## HfRuI6 (#162), -0.75% isotropic strain within the (0001) plane
PET-MAD-S 1.6+D3(BJ) (machine-learned potential) results
volume: 34.3 Å³ per atom

## TaAuCu (#187)
DFT-LDA results
volume: 14.9 Å³ per atom

## B2 PdAl (Pm-3m), +2.4% biaxial strain in the (001) plane
DFT-LDA results
remark: doubtful: the k-mesh, or the interpolation on it, may be too coarse
volume: 14.0 Å³ per atom

## InPO4 (I41/amd)
r2SCAN meta-GGA results
volume: 11.0 Å³ per atom
expt.: InPO4 (Cmcm): volume = 11.75 Å³/atom (diffraction)